According to PBE, the Co_Cu defect in Na₃CuO₂ in R3̄c (site fraction 1/4) has a net spin moment of the cell of 2 μB and a largest spin moment on one atom of 1.716 μB. According to HSE06, a (0001) film of Bi (about 8 Å thick, with In for the outermost Bi) (remark: doubtful: this k-mesh is coarse for a metal) has a work function of 4.0 eV. According to PBEsol, the (001) facet of HfGa2-type TiAl₂ (d_slab = 12.1 Å) has a mean distance to the nearest neighbour of 2.712 Å, a distance between the film's outermost nuclei of 10.26 Å and a shortest distance between two atoms of 2.673 Å. At the PBE+D3(BJ) level, InGa3P2Sb2 in Fmm2 shows an energy of formation of -0.2 eV/atom. Experimentally, bulk GaN (wurtzite, P63mc) has a band gap of 3.4 eV (optical). According to HSE06@PBE, the (10-10) surface of wurtzite GaN in P63mc (11.0 Å film) has a calculated band gap of 2.8 eV. According to PW91, a neutral Cu interstitial in chalcopyrite AgInSe2 in I-42d (32-atom cell, from the pure elements) (remark: doubtful: it includes the strain energy of another functional's geometry) has a defect formation energy of 1.4 eV. At the r2SCAN level, the In_Ge defect in ordered Ge₀.₁₂₅Si₀.₈₇₅ in R3 (site fraction 1/4) shows a substitution energy of 0.7 eV. At the SevenNet-0 (machine-learned potential) level, the Te_Sb defect (site 4 of 8) in ordered In₀.₃₇₅Al₀.₆₂₅Sb in Pm (site fraction 1/16) shows a substitution energy of -0.3 eV. According to PET-OMat-S (machine-learned potential), Zr3Sn3N8 in R-3m has an elastic constant C44 of 65.21 GPa, a highest zone-centre vibration of the computed cell of 701.2 cm⁻¹, a Poisson's ratio (Hill average) of 0.280, a longitudinal speed of sound in a polycrystal of 6.685 km/s, a transverse speed of sound in a polycrystal of 3.696 km/s and an elastic Debye temperature of 511.4 K. At the revPBE level, CaHfSi₂ in Amm2 shows a density of states at the Fermi level of 0.415 states/eV per atom and a mean Fermi velocity of 4.738 10⁵ m/s. According to PBE, a free-standing 2D crystal of NbSSe (remark: doubtful) has a density of states within about 0.4 eV of the Fermi level of 0.686 states/eV per atom. At the MACE-MPA-0 (machine-learned potential) level, PtSeS in P2₁/c (remark: doubtful: it relaxed to a cell whose proportions differ from the given one's by over 8%) shows an energy of formation of -0.3 eV/atom. At the PBEsol level, AgLi in R3̄m shows a density of states within about 0.4 eV of the Fermi level of 0.284 states/eV per atom, a Drude plasma energy (mean over directions) of 7.657 eV, a Drude plasma energy (in the basal plane) of 7.655 eV, a Drude plasma energy (along c) of 7.661 eV, a resistivity times mean free path, ρλ (mean over directions) of 9.438 10⁻¹⁶ Ω m² and a resistivity times mean free path, ρλ (in the basal plane) of 9.421 10⁻¹⁶ Ω m². According to optB88-vdW, the Ni_Ag defect in rock salt AgCl (site fraction 1/16) (remark: doubtful: it includes the strain energy of another functional's geometry) has a substitution energy of 1.4 eV. According to PBE, La₆In₂CO in P4/mmm has a lattice constant a of 5.171 Å and a lattice constant c of 10.35 Å. According to revPBE, a (110)-oriented film of GaAs (≈8 Å thick, As → P substitution at the outermost As sites) has an electron affinity of 3.8 eV. According to PBE, NiCo₂S₄ in I4₁/amd has a density of states within about 0.4 eV of the Fermi level of 0.527 states/eV per atom. According to PBE+D3(BJ), a free-standing 2D crystal of 2H-TaS₂ (layer count 3) has a mean distance to the nearest neighbour of 2.468 Å, a height between the outermost atoms of 15.20 Å and a mean spacing of the layers of 6.028 Å. At the PBEsol level, the (010) facet of RhCo₂ in Immm (d_slab = 3.6 Å) shows a work function of 4.6 eV. At the PBE level, the (001) facet of stishovite (SiO₂) in P4₂/mnm (d_slab = 5.4 Å) (remark: doubtful) shows a distance between the film's outermost nuclei of 6.154 Å. In the lab, the (110) surface of LaB6 (Pm-3m) shows a work function of 2.5 eV (single crystal, (110) face, 298 K, clean, photoelectron spectroscopy). At the PBE level, the (110) facet of LaB₆ in Pm3̄m (d_slab = 14.7 Å) shows a work function of 4.9 eV. At the r2SCAN level, ScTaO₄ in C2/m shows a mean electron mass of 0.94 m_e. At the PBE+D3(BJ) level, the Va_Se⁰ defect (site 1 of 2) in ordered MoS₀.₅SeTe₀.₅ in P3m1 ((0001)-oriented, in-plane biaxial strain of +1.6%, supercell size 24 atoms) shows a mean outward shift of the defect site's first shell of neighbours of -0.053 Å and a largest shift of a host atom of 0.065 Å. According to r2SCAN, the (11-20) surface of Zn4S3Se in P3m1 (7.7 Å film) has an electron affinity of 3.3 eV. At the PBEsol level, CuPt-type In₀.₅Al₀.₅P shows a volume of 23 Å³/atom. According to PW91, ordered BeCd₂Zn₀.₅Hg₀.₅Se₄ in Cm (remark: doubtful: it includes the strain energy of another functional's geometry) has an energy of mixing from BeCd2ZnSe4 and BeCd2HgSe4 in the Pm structure of 2.411 meV/atom. When NiSi (Pnma) is measured, the work function is 4.7 eV. According to PBE, the (001) surface of MnP-type NiSi in Pnma (11.0 Å film) has a work function of 4.5 eV. At the HSE03 level, the (110) facet of B1 LiH (d_slab = 7.0 Å) shows an ionization energy of 4.7 eV. According to rSCAN, the (112̄0) facet of CuPt-ordered InP₀.₅As₀.₅ (d_slab = 6.3 Å) (remark: doubtful: it includes the strain energy of another functional's geometry) has a surface energy of 0.7 J/m2. According to PBEsol, the Mn_Ga defect (site 1 of 4) in InGa₂N₃ in P3m1 (site fraction 1/12) (remark: doubtful: the moment doesn't fit the electron count, so bands are partly filled on this k-mesh) has a calculated gap between filled and empty levels of 0.000 eV. At the PET-OMAD-S (machine-learned potential) level, the (100) facet of Ti₂W₃ in C2/m (d_slab = 12.9 Å) shows a surface energy of 3.3 J/m2. At the LDA level, a (10-10) film of MnSb (about 10 Å thick) shows a density of states within about 0.2 eV of the Fermi level of 0.994 states/eV per atom, a spin polarisation near the Fermi level of -29.44 % and a largest spin moment on one atom of 2.936 μB.